full-Heusler VRu₂Ga by r²SCAN => cell volume per atom 13.4 Å^3/atom
ilmenite-type ZnSnO₃, under 10 GPa pressure by GGA-PBEsol => cell volume per atom 10.8 Å^3/atom
Pb2SiO4 (space group Pnma), at 5 GPa by SevenNet-0 (machine-learned potential) => cell volume per atom 14.6 Å^3/atom; vs experiment: Pb2SiO4 (C2) at ambient pressure: volume 16.01 Å³/atom (diffraction)
Nb₂SnReSe₈ (space group Cm, monoclinic) by rev-vdW-DF2 => cell volume per atom 22.6 Å^3/atom
Ta₂In₂C (space group R3̄m, rhombohedral) by r2SCAN+SOC => cell volume per atom 17.4 Å^3/atom
Cr4AgZnO8 (space group F-43m) by GGA-PBEsol => cell volume per atom 10.6 Å^3/atom
Gd₃Sn₇ (space group Cmmm, orthorhombic) by MACE-MPA-0 (machine-learned potential) => cell volume per atom 26.6 Å^3/atom; vs experiment: volume 25.91 Å³/atom (diffraction)
ordered Ca₄Mg₂.₅Zn₀.₅ (space group Cmmm, orthorhombic), under 4 GPa pressure by GGA-PBEsol => cell volume per atom 27.3 Å^3/atom
K₂Te₅ (space group C2/m, monoclinic) by PET-MAD-S 1.6 (machine-learned potential) => cell volume per atom 37.7 Å^3/atom
Sn5Pb4Si3 (space group P3m1), +1.5% biaxial strain in the (11-20) plane by PET-OMat-S (machine-learned potential) => cell volume per atom 35.0 Å^3/atom
Hg4Sn4S2Te5Se (space group P2/m) by r²SCAN => cell volume per atom 27.5 Å^3/atom
TaWB (space group P4/mbm, tetragonal) by MACE-MPA-0 (machine-learned potential) => cell volume per atom 13.0 Å^3/atom